DFT results

## As8GeSe8Sn7 (space group P2, no. 3), under 1 GPa
r²SCAN+D3(BJ) results
lattice constant a: 5.339 Å
lattice constant b: 11.57 Å
lattice constant c: 10.75 Å
density: 5.340 g/cm³
mean distance to the nearest neighbour: 2.485 Å
shortest distance from As to its first shell of neighbours: 2.447 Å

## As6In7Sb (space group R3m, no. 160)
r²SCAN results
lattice constant a: 4.366 Å
lattice constant c: 74.88 Å
density: 5.540 g/cm³
mean distance to the nearest neighbour: 2.655 Å

## indium bismuth selenide In2Bi2Se5 (space group P-3m1, no. 164), biaxially strained by -3% in the (0001) plane
r²SCAN+D3(BJ) results
lattice constant a: 4.038 Å
lattice constant c: 16.83 Å
density: 7.282 g/cm³
mean distance to the nearest neighbour: 2.852 Å
shortest distance from Bi to its first shell of neighbours: 2.824 Å
longest distance from Bi to its first shell of neighbours: 3.093 Å

## AuCuI4RbTl (space group C2, no. 5), -0.5% [100] uniaxial strain
HSE06 results
lattice constant a: 12.12 Å
lattice constant b: 9.083 Å
lattice constant c: 8.458 Å
density: 5.155 g/cm³
mean distance to the nearest neighbour: 2.788 Å
shortest distance from Cu to its first shell of neighbours: 2.463 Å

## Ag-Cu-Al compound Ag2Cu3Al2 (space group C2/m, no. 12), -3% [001] uniaxial strain
r²SCAN results
lattice constant a: 9.320 Å
lattice constant b: 3.033 Å
lattice constant c: 6.922 Å
density: 7.843 g/cm³
mean distance to the nearest neighbour: 2.547 Å
shortest distance from Al to its first shell of neighbours: 2.540 Å

## La4NiPt3Si4 (space group C2)
r²SCAN results
lattice constant a: 6.015 Å
lattice constant b: 14.45 Å
lattice constant c: 6.016 Å
density: 8.335 g/cm³
mean distance to the nearest neighbour: 2.640 Å
β of the conventional cell: 90.81 °

## zinc platinum silicide ZnPt2Si2 (space group C2/m, no. 12)
r²SCAN results
lattice constant a: 5.486 Å
lattice constant b: 6.837 Å
lattice constant c: 4.507 Å
density: 10.58 g/cm³
mean distance to the nearest neighbour: 2.459 Å
mean distance from Pt to its 9 nearest neighbours: 2.616 Å

## barium phosphide BaP3 (space group C2/m, no. 12), biaxially strained by +1% in the (100) plane
r²SCAN results
lattice constant a: 11.67 Å
lattice constant b: 7.771 Å
lattice constant c: 4.825 Å
density: 3.788 g/cm³
mean distance to the nearest neighbour: 2.451 Å
shortest distance from P to its first shell of neighbours: 2.183 Å

## copper tin lead telluride Cu4SnPbTe6 (space group Cm, no. 8)
r²SCAN results
lattice constant a: 7.513 Å
lattice constant b: 13.14 Å
lattice constant c: 7.509 Å
density: 6.368 g/cm³
mean distance to the nearest neighbour: 2.615 Å
β of the conventional cell: 108.7 °

## Cu4Sn (space group I4/m), +0.8% biaxial strain in the (001) plane
r²SCAN results
lattice constant a: 5.993 Å
lattice constant c: 3.763 Å
density: 9.162 g/cm³
mean distance to the nearest neighbour: 2.572 Å
shortest distance from Sn to its first shell of neighbours: 2.666 Å
longest distance from Sn to its first shell of neighbours: 2.712 Å

## B2 VRu (space group Pm-3m)
r²SCAN results
lattice constant a: 2.990 Å
density: 9.441 g/cm³
mean distance to the nearest neighbour: 2.590 Å
mean distance from V to its 8 nearest neighbours: 2.590 Å
measured: a = 3.003 Å (polycrystal, X-ray diffraction)

## WMoO4 (space group Cmmm), -2.25% uniaxial strain along [001]
r²SCAN results
lattice constant a: 7.005 Å
lattice constant b: 7.034 Å
lattice constant c: 2.634 Å
density: 8.796 g/cm³
mean distance to the nearest neighbour: 1.963 Å
shortest distance from O to its first shell of neighbours: 1.943 Å

## potassium indium sulfide KInS2 (space group I-4m2, no. 119)
r²SCAN results
lattice constant a: 3.876 Å
lattice constant c: 13.91 Å
density: 3.464 g/cm³
mean distance to the nearest neighbour: 2.700 Å

## scandium zinc aluminum oxide ScZnAlO4 (space group R3m, no. 160)
r²SCAN results
lattice constant a: 3.217 Å
lattice constant c: 25.27 Å
density: 4.429 g/cm³
mean distance to the nearest neighbour: 1.926 Å

## Nb-Al compound Nb2Al3 (space group Fdd2, no. 43)
r²SCAN results
lattice constant a: 9.196 Å
lattice constant b: 13.24 Å
lattice constant c: 5.340 Å
density: 5.449 g/cm³
mean distance to the nearest neighbour: 2.647 Å

## zinc tin phosphide ZnSnP2 (space group P-4m2, no. 115), biaxially strained by -0.8% in the (001) plane
r²SCAN results
lattice constant a: 3.970 Å
lattice constant c: 5.675 Å
density: 4.567 g/cm³
mean distance to the nearest neighbour: 2.405 Å
shortest distance from Sn to its first shell of neighbours: 2.516 Å
longest distance from Sn to its first shell of neighbours: 2.516 Å
measured: unstrained ZnSnP2 (chalcopyrite, I-42d): density 4.527 g/cm³ (X-ray)

## MgMnPt2 (space group Pmmm), at 3 GPa
r²SCAN results
lattice constant a: 3.494 Å
lattice constant b: 4.128 Å
lattice constant c: 4.129 Å
density: 13.09 g/cm³
mean distance to the nearest neighbour: 2.704 Å
shortest distance from Pt to its first shell of neighbours: 2.704 Å

## CdO (space group P63/mmc)
r²SCAN results
lattice constant a: 3.866 Å
lattice constant c: 4.734 Å
density: 6.959 g/cm³
mean distance to the nearest neighbour: 2.232 Å
mean distance from Cd to its 5 nearest neighbours: 2.286 Å
measured: CdO (monteponite, Fm-3m): density 8.2386 g/cm³ (X-ray)

## zirconium vanadium boride Zr2VB4 (space group Immm, no. 71), biaxially strained by -1.2% in the (001) plane
r²SCAN results
lattice constant a: 3.085 Å
lattice constant b: 3.313 Å
lattice constant c: 14.92 Å
density: 6.025 g/cm³
mean distance to the nearest neighbour: 2.033 Å
shortest distance from B to its first shell of neighbours: 1.731 Å

## chalcopyrite CuGaSe2
r²SCAN results
lattice constant a: 5.610 Å
lattice constant c: 11.10 Å
density: 5.536 g/cm³
mean distance to the nearest neighbour: 2.415 Å
shortest distance from Cu to its first shell of neighbours: 2.409 Å
longest distance from Cu to its first shell of neighbours: 2.409 Å
measured: a = 5.614, c = 11.022 Å (chalcopyrite, X-ray diffraction), density 5.56 g/cm³ (chalcopyrite)

## molybdenum titanium silicide Mo2TiSi3 (space group Amm2, no. 38)
r²SCAN results
lattice constant a: 4.552 Å
lattice constant b: 4.570 Å
lattice constant c: 8.187 Å
density: 6.318 g/cm³
mean distance to the nearest neighbour: 2.618 Å
shortest distance from Mo to its first shell of neighbours: 2.590 Å

## CdCN2 (space group C2/m)
GGA-PBEsol results
lattice constant a: 6.123 Å
lattice constant b: 3.535 Å
lattice constant c: 5.257 Å
density: 4.827 g/cm³
mean distance to the nearest neighbour: 1.517 Å
mean distance from Cd to its 6 nearest neighbours: 2.361 Å

## indium gallium aluminum phosphide InGaAl2P4 (space group P-42m, no. 111), +0.8% [001] uniaxial strain
r²SCAN results
lattice constant a: 5.565 Å
lattice constant c: 5.599 Å
density: 3.470 g/cm³
mean distance to the nearest neighbour: 2.398 Å
shortest distance from In to its first shell of neighbours: 2.518 Å
longest distance from In to its first shell of neighbours: 2.518 Å

## Fe3Ge (space group Fm-3m)
r²SCAN results
lattice constant a: 5.752 Å
density: 8.382 g/cm³
mean distance to the nearest neighbour: 2.491 Å
shortest distance from Fe to its first shell of neighbours: 2.491 Å
longest distance from Fe to its first shell of neighbours: 2.491 Å
measured: Fe3Ge (Fm-3m): a = 5.77 Å (nanostructure, HAADF-STEM)

## Be3CdS3Se (space group Pmm2, no. 25), +1.5% [100] uniaxial strain
HSE06 results
lattice constant a: 3.666 Å
lattice constant b: 3.611 Å
lattice constant c: 10.59 Å
density: 3.727 g/cm³
mean distance to the nearest neighbour: 2.197 Å
shortest distance from Cd to its first shell of neighbours: 2.504 Å

## YAl2Si2 (space group C2/m)
GGA-PBEsol results
lattice constant a: 5.604 Å
lattice constant b: 5.611 Å
lattice constant c: 6.282 Å
density: 3.725 g/cm³
mean distance to the nearest neighbour: 2.584 Å
β of the conventional cell: 116.1 °

## Al2NP (space group Pmn2_1, no. 31)
r²SCAN results
lattice constant a: 3.424 Å
lattice constant b: 6.170 Å
lattice constant c: 5.534 Å
density: 2.810 g/cm³
mean distance to the nearest neighbour: 2.016 Å
shortest distance from Al to its first shell of neighbours: 1.910 Å

## Al2As4In3P (space group R3m, no. 160)
r²SCAN results
lattice constant a: 4.166 Å
lattice constant c: 51.16 Å
density: 4.724 g/cm³
mean distance to the nearest neighbour: 2.519 Å

## cesium rubidium sulfide Cs3RbS2 (space group P-4m2, no. 115), under 1.5 GPa
r²SCAN results
lattice constant a: 5.559 Å
lattice constant c: 7.857 Å
density: 3.750 g/cm³
mean distance to the nearest neighbour: 3.394 Å
shortest distance from Cs to its first shell of neighbours: 3.374 Å
longest distance from Cs to its first shell of neighbours: 3.434 Å

## Cl2I2Li3Na (space group C2, no. 5)
GGA-PBEsol results
lattice constant a: 13.01 Å
lattice constant b: 5.993 Å
lattice constant c: 6.219 Å
density: 2.778 g/cm³
mean distance to the nearest neighbour: 2.493 Å
β of the conventional cell: 114.6 °

## magnesium oxide MgO (space group P4_2/mnm, no. 136)
HSE06 results
lattice constant a: 5.505 Å
lattice constant c: 3.261 Å
density: 2.709 g/cm³
mean distance to the nearest neighbour: 1.951 Å
measured: MgO (Fm-3m): density 3.581 g/cm³

## Ag-Cu-Ni compound Ag8CuNi (space group Cmmm, no. 65)
r²SCAN results
lattice constant a: 4.047 Å
lattice constant b: 19.57 Å
lattice constant c: 4.032 Å
density: 10.24 g/cm³
mean distance to the nearest neighbour: 2.741 Å
shortest distance from Cu to its first shell of neighbours: 2.666 Å